DFT results

Within N12, Se substituting for Ag (5-fold site) in Ag6SiSO8 (space group I41/amd) (1 in 12) is found to have a calculated largest spacing between adjacent energy levels near the Fermi level of 0.401 eV and a calculated occupied-unoccupied gap of 0.072 eV.
A neutral P-on-In antisite in RaIn2P2 (space group P63/mmc) (30-atom cell) was studied in EV93, where its calculated largest spacing between adjacent energy levels near the Fermi level equals 0.467 eV and its calculated occupied-unoccupied gap equals 0.467 eV.
Within DD-RSH-CAM, substitutional Sb on the Mg site in wurtzite-derived Mg<sub>2</sub>PN<sub>3</sub> (6.25% Sb doping) is found to have a calculated largest spacing between adjacent energy levels near the Fermi level of 2.403 eV, a calculated occupied-unoccupied gap of 2.403 eV, a net spin magnetisation per cell of 1 μB and a largest local spin magnetic moment μ<sub>spin</sub> of 0.172 μB. Measurements on undoped Mg2PN3 (Cmc21) find an optical gap of 5.0 eV (at an unstated temperature, by diffuse reflectance spectroscopy).
Within HSE06, Zr substituting for In in wolframite-type InVO4 (space group P2/c) (1 in 4) (remark: doubtful) is found to have a calculated largest spacing between adjacent energy levels near the Fermi level of 1.695 eV.
Within HSE06, substitutional In on the Zn site in CdZnTe<sub>2</sub> (space group R3m, rhombohedral) (substitution level 1/7) (remark: doubtful: the moment doesn't fit the electron count, so bands are partly filled on this k-mesh) is found to have a calculated largest spacing between adjacent energy levels near the Fermi level of 1.031 eV, a calculated occupied-unoccupied gap of 0.000 eV, a net spin magnetisation per cell of 0.750 μB and a largest local spin magnetic moment μ<sub>spin</sub> of 0.193 μB.
Within HSE06, Rb2LiInF6 (space group Fm-3m) is found to have a calculated largest spacing between adjacent energy levels near the Fermi level of 7.791 eV and a calculated occupied-unoccupied gap of 7.791 eV.
Within GGA-PBEsol, S substituting for Br (2-fold site) in Rb2NaScBr6 (space group I4/m) (1 in 30) is found to have a calculated largest spacing between adjacent energy levels near the Fermi level of 2.630 eV and a calculated occupied-unoccupied gap of 0.000 eV.
A neutral Ga vacancy in calcium gallate (CaGa<sub>2</sub>O<sub>4</sub>) (space group Fd-3m, cubic) (28-atom host supercell) was studied in GGA-PBEsol, where its calculated largest spacing between adjacent energy levels near the Fermi level equals 2.705 eV and its calculated occupied-unoccupied gap equals 0.000 eV.
Within r²SCAN, substitutional Cu on the Sn site in Pb<sub>6</sub>Sn<sub>2</sub>S<sub>7</sub>Se (space group Pmmm, orthorhombic) (substitution level 1/4) (remark: doubtful: the moment doesn't fit the electron count, so bands are partly filled on this k-mesh) is found to have a calculated largest spacing between adjacent energy levels near the Fermi level of 0.468 eV and a calculated occupied-unoccupied gap of 0.000 eV.
Within SCAN+rVV10, substitutional F on the S site (site 3 of 4) in 8H-zinc sulfide (space group P6<sub>3</sub>mc, hexagonal) (4.17% F doping) is found to have a calculated largest spacing between adjacent energy levels near the Fermi level of 1.738 eV and a calculated occupied-unoccupied gap of 0.000 eV. Experimentally, undoped ZnS (8H, P63mc) has a band gap of 3.83 eV.
Within HSE12s, substitutional Ca on the Sr site in strontium yttrium oxide (SrY<sub>2</sub>O<sub>4</sub>) (space group Cmcm, orthorhombic) (substitution level 1/4) is found to have a calculated largest spacing between adjacent energy levels near the Fermi level of 4.976 eV and a calculated occupied-unoccupied gap of 4.976 eV. Experimentally, undoped SrY2O4 (Pnma) has a band gap of 6.1 eV (vacuum-ultraviolet reflectance).
Within HSE06, substitutional S on the Te site in beryllium telluride (BeTe) (space group F-43m, cubic) (substitution level 1/27) is found to have a calculated largest spacing between adjacent energy levels near the Fermi level of 2.742 eV and a calculated occupied-unoccupied gap of 2.742 eV. In the lab, undoped BeTe (zincblende, F-43m) shows a band gap of 2.7 eV.